Simulation summary

Compound, Symmetry, Case, Functional, Remark, Result, observed
lizardite (H4Mg3O9Si2), P31m, -, r2SCAN+rVV10, -, magnetic moment per atom 0.00 μ_B/atom, -
RuWO4, Cmmm, -, r2SCAN+U, -, theoretical density 8.75 g/cm3; E_compound − E_competing phases 113 meV per atom; electronic DOS g(E_F) 0.14 per eV per atom, -
Li2CuNi7TiO11, P1, -, r2SCAN, -, theoretical density 6.00 g/cm3; E_compound − E_competing phases 37 meV per atom; cohesive energy (E_coh) 4.99 eV atom⁻¹, -
trigonal NaSb3Te2, P-3m1, -, r2SCAN, -, magnetic moment per atom 0.00 μ_B/atom, -
rhombohedral ZnReO3 (zinc rhenium oxide), R32, -, r2SCAN, -, volume per atom 10.7 Å³ per atom, -
monoclinic Na2AgCu3O6 (sodium silver copper oxide), C2/m, temperature: 300, r2SCAN+U, -, "κ_L along c at room temperature (r2SCAN+U, phonon BTE) 2.58 W/(m·K)", -
tetragonal Cu6MnTaS8 (copper manganese tantalum sulfide), P-4m2, -, r2SCAN, without scattering by spins, "aa component of the lattice thermal conductivity tensor at room temperature (BTE with r2SCAN force constants) 5.21 W/(m·K); κ_L along b at room temperature (r2SCAN, phonon BTE) 5.21 W/(m·K); c-axis κ_lat at room temperature from first-principles Boltzmann transport (r²SCAN) 5.48 W/(m·K); isotope-pure κ_ph at room temperature, averaged over directions (BTE, r2SCAN) 5.34 W/(m·K); highest principal lattice thermal conductivity (LTC) at room temperature from an r2SCAN phonon BTE calculation 5.48 W/(m·K)", -
monoclinic BrCs6S, C2/m, -, "phonons alone in r2SCAN, at 300 K", relaxed again to a b axis 6% longer than its try's, electronic mean free path ℓ at room temperature calculated with r²SCAN 15.3 nm, -
cubic distrontium germanide (Sr2Ge), Fm-3m, -, r2SCAN, -, volume per atom 37.2 Å³ per atom, Sr2Ge (Pnma): volume = 33.67 Å³/atom (diffraction)
MnAlNbO5, P-1, -, r2SCAN+U, -, bulk modulus B 125 GPa, -
tetragonal Ba4FeO12Ru2Sr, P4, -, r2SCAN+U, -, bulk modulus B 112 GPa, -
3R-molybdenum disulfide, R3m, -, HSE06+D3, -, theoretical minimum direct band gap 2.35 eV; theoretical E_gap with SO coupling 1.21 eV; theoretical density 5.34 g/cm3; E_compound − E_competing phases -259 meV per atom, "density = 5.0098 g/cm³ (3R, single crystal)"
monoclinic Tl-Bi compound TlBi, P21/m, -, r2SCAN, -, theoretical density 10.69 g/cm3; E_compound − E_competing phases 35 meV per atom; cohesive energy (E_coh) 2.17 eV atom⁻¹; electronic DOS g(E_F) 0.45 per eV per atom, -
cubic Cu2Ag6Zn3Si2 (copper silver zinc silicide), P-43m, -, r2SCAN, -, heat of formation 0.07 eV atom⁻¹, -
Sn3TeSe2, Pnma, -, r2SCAN+rVV10, -, magnetic moment per atom 0.00 μ_B/atom, -
monoclinic Ag2Cd3HgO24Sr4V6(001), C2/c, -, r2SCAN, may be polar, surface energy 0.80 J m-2, -